Computed values

r2SCAN run on Na3Sc7S12 [C2/m] finished: heat of formation = -2.10 eV atom⁻¹
r2SCAN run on NaBa2AuO4 [P4/mmm] finished: heat of formation = -1.96 eV atom⁻¹
PBEsol run on Sr2IrSiC6 [P-6m2] finished: heat of formation = -0.30 eV atom⁻¹
r2SCAN run on Ti2RhIr [P4/mmm] finished: heat of formation = -0.87 eV atom⁻¹
r2SCAN run on Mg3ZnO4 [Pm-3m] finished: heat of formation = -2.62 eV atom⁻¹
r2SCAN run on CaB2O2S2 [R-3] finished: heat of formation = -2.00 eV atom⁻¹
PBE run on KZrS2 [R-3m] finished: heat of formation = -1.53 eV atom⁻¹
r2SCAN run on RbHfF5 [Cmce] finished: heat of formation = -3.86 eV atom⁻¹
r2SCAN run on Hg2Zn2(SO4)3 [C2/c] finished: heat of formation = -1.33 eV atom⁻¹
r2SCAN run on Na4O(O2) [P2/m] finished: heat of formation = -1.22 eV atom⁻¹
r2SCAN run on Ca2InNbO6 [P21/c] finished: heat of formation = -2.90 eV atom⁻¹
r2SCAN run on ThRhH5 [P-6m2] finished: heat of formation = -0.28 eV atom⁻¹
r2SCAN+D4 run on LaBiOSe2 [P4/nmm] finished: heat of formation = -1.94 eV atom⁻¹
r2SCAN run on ZrP [Fm-3m] finished: heat of formation = -1.51 eV atom⁻¹
r2SCAN run on Nb2BeBP [P-6m2] finished: heat of formation = -0.87 eV atom⁻¹
r2SCAN run on NaBaCoH6 [P4/nmm] finished: heat of formation = -0.42 eV atom⁻¹
r2SCAN run on NiCuZn [Pmm2] finished: heat of formation = -0.14 eV atom⁻¹
HSE06 run on rubidium hydrogen sulfate [P1] finished: heat of formation = -1.60 eV atom⁻¹; vs experiment: RbHSO4 (P21/c): formation enthalpy -1145 kJ/mol (298 K)
r2SCAN+rVV10 run on ReSi2CN3 [R3m] finished: heat of formation = -0.73 eV atom⁻¹
r2SCAN run on Li3IrSn [R3m] finished: heat of formation = -0.34 eV atom⁻¹
PBE run on Li6PtTe2 [Fm-3m] finished: heat of formation = -0.51 eV atom⁻¹
r2SCAN+rVV10 run on RuAs2P2 [P21/c] finished: heat of formation = -0.35 eV atom⁻¹
r2SCAN+rVV10 run on In2Te2Se [R3m] finished: heat of formation = -0.48 eV atom⁻¹
r2SCAN+rVV10 run on K3WO3F3 [R3] finished: heat of formation = -2.79 eV atom⁻¹
r2SCAN run on sodium bismuth titanate [P21] finished: heat of formation = -2.64 eV atom⁻¹
r2SCAN run on zinc hexafluorostannate [R-3] finished: heat of formation = -2.69 eV atom⁻¹
r2SCAN+rVV10 run on KMgHF2 [P4/mmm] finished: heat of formation = -2.53 eV atom⁻¹
r2SCAN+rVV10 run on Pt3Pb2Se2 [Cmcm] finished: heat of formation = -0.40 eV atom⁻¹
r2SCAN run on Zr2BC2 [I4/mmm] finished: heat of formation = -0.72 eV atom⁻¹
r2SCAN run on SrMn2Sb2 [P-3m1] finished: heat of formation = -0.68 eV atom⁻¹
r2SCAN+rVV10 run on LiBiCl4 [P2/c] finished: heat of formation = -1.51 eV atom⁻¹
r2SCAN run on L12 HfAl3 [Pm-3m] finished: heat of formation = -0.41 eV atom⁻¹; vs experiment: HfAl3 (I4/mmm): formation enthalpy -148 kJ/mol (give or take 0.021, at 300 K, by direct drop calorimetry)